Computed values

Compound & Symmetry & observed & Method & V/N [Å³ per atom] \\
\hline
MgTiO$_2$ & P6$_3$/mmc & - & r2SCANh & 9.3 \\
PdSnF$_8$ & I4/mmm & - & r2SCAN+rVV10 & 20.5 \\
SrGa2 & P6/mmm & - & PBE & 26.3 \\
Na$_3$VO$_4$ & P6$_3$mc & - & r²SCAN & 14.7 \\
PBrCl$_3$ & P2$_1$ & - & r2SCAN+D4 & 29.8 \\
ReMn$_6$N$_2$H$_7$ & Fm$\bar{3}$m & - & r2SCAN+rVV10 & 8.8 \\
Mn2Rh4AlSi & P4/mmm & - & r²SCAN & 13.3 \\
FeAl2O4 & I41/amd & FeAl2O4 (Fd-3m): volume = 9.69 Å³/atom (diffraction) & r2SCAN+U & 9.7 \\